At the OFR2 level, CsK3V4N8 [P-4m2, no. 115] shows an energy of formation of -0.93 eV/atom.

At the PET-OMat-S (machine-learned potential) level, a neutral C vacancy (next to 6 Nb) in TaNbC2 [R-3m] (32-atom cell, from the pure elements) shows a defect formation energy of -0.15 eV.

According to r²SCAN, the (110) surface of TiW [Cmme] (5.1 Å film) has a surface energy of 2.86 J/m2.

Measurements on CsPbBr3 (Pnma) find a volume of 39.66 Å³/atom (293 K, diffraction). At the PET-OMat-S (machine-learned potential) level, CsPbBr3 [Cmcm, no. 63] shows a volume of 40.7 Å³/atom.

According to PBEsol, a Cu dopant on an Ag site (next to 8 Ag and 4 Au) in AuAg2 [Fddd, no. 70] (sublattice concentration 1/16) has a density of states within about 0.4 eV of the Fermi level of 0.289 states/eV per atom.

At the r²SCAN level, a (100)-oriented La2Ni2Zn surface [Immm, no. 71] (8.6 Å thick film) shows a mean distance to the nearest neighbour of 2.588 Å, a distance between the film's outermost nuclei of 6.948 Å and a shortest distance between two atoms of 2.387 Å.

At the PBEsol level, a neutral S-site vacancy (next to 2 Cd and 4 Mg) in Mg2Cd2S3Te [Cmmm, no. 65] (32-atom supercell, referenced to the pure elements) shows a defect formation energy of 2.61 eV.

At the HSE12s level, RuPd5GeSi2 [Amm2] shows a density of states within about 0.4 eV of the Fermi level of 0.361 states/eV per atom.

At the HSE12s level, Ni2Au3CuSn6 [P-3m1, no. 164] shows a density of states within about 0.4 eV of the Fermi level of 0.324 states/eV per atom.

At the LAK level, a (100)-oriented SnGe4Si surface [I-4m2, no. 119] (4.1-Å-thick slab passivated with hydrogen) shows an electron affinity of 2.94 eV.

According to PBEsol, a slab model of the (001) surface of SrCo4Ge6 (thickness: approx. 8 Å, indexing: ordered cell, substitution: Sn for outermost Ge) has a calculated band gap of 0.00 eV.

According to HSE06, a Te dopant on a P site in MnFe4B2P [Fmmm, no. 69] (sublattice concentration 1/4) (remark: doubtful: it includes the strain energy of another functional's geometry) has a substitution energy of 3.36 eV.

At the HSE06 level, an Au dopant on a Sn site (site 2 of 4) in Pb2Sn4Se5Te [P3m1, no. 156] (sublattice concentration 1/12) (remark: doubtful: the cells may differ in a second way, such as a distortion that only some of them made, so their differences needn't come from the stated change) shows a substitution energy of 1.20 eV.

According to HSE06, the (010) surface of La2OS2 [Cmc21] (7.6 Å film) has a mean distance to the nearest neighbour of 2.535 Å, a distance between the film's outermost nuclei of 6.098 Å and a shortest distance between two atoms of 2.220 Å.

At the r²SCAN level, CuHg3Co4S8 [R-3m, no. 166] (remark: doubtful: the cell and its end members may not have kept one structure) shows an energy of mixing from HgCoS2 and CuCoS2 in the R-3m structure of 25.52 meV/atom.

At the MACE-MPA-0 (machine-learned potential) level, a neutral O-site vacancy (next to 2 Al and 1 Nb) in AlNbO4 [P2/c, no. 13] (48-atom supercell, referenced to the pure elements) shows a defect formation energy of 3.43 eV.

At the HSE06 level, an In dopant on a Tl site (site 1 of 2) in FrTl3I4 [Cmmm, no. 65] (sublattice concentration 1/12) shows a calculated widest gap near the Fermi level of 2.821 eV and a calculated gap between filled and empty levels of 2.821 eV.

According to r²SCAN, the (110) surface of Sc2RuNi [P4/mmm] (11.2 Å film) has a surface energy of 1.94 J/m2.

According to r²SCAN, the (110) surface of MgPt2Al [P4/mmm] (4.1 Å film) has a mean distance to the nearest neighbour of 2.635 Å, a distance between the film's outermost nuclei of 2.350 Å and a shortest distance between two atoms of 2.554 Å.

At the PBEsol level, a (100)-oriented TaMo6 surface [I4/mmm, no. 139] (4.7 Å thick film) shows a work function of 3.88 eV.

At the v2-sregTM level, a Si dopant on a P site (site 2 of 3) in In6N2P3Sb [Pm, no. 6] (sublattice concentration 1/6) shows a density of states within about 0.4 eV of the Fermi level of 0.192 states/eV per atom.

According to rVV10, an I dopant on a Se site (next to 1 Pt and 2 Ti) in TiPtS2Se2 [Pm, no. 6] (sublattice concentration 1/8) has a substitution energy of -0.11 eV.

At the HSE06 level, a (101)-oriented Zr5Fe4Rh surface [P4/mmm, no. 123] (12.4 Å thick film) shows a density of states within about 0.2 eV of the Fermi level of 0.497 states/eV per atom, a spin polarisation near the Fermi level of -0.24 % and a largest spin moment on one atom of 3.054 μB.

At the r²SCAN level, a (001)-oriented Cd2SiO4 surface [Fddd, no. 70] (11.8 Å thick film) shows an electron affinity of 5.14 eV.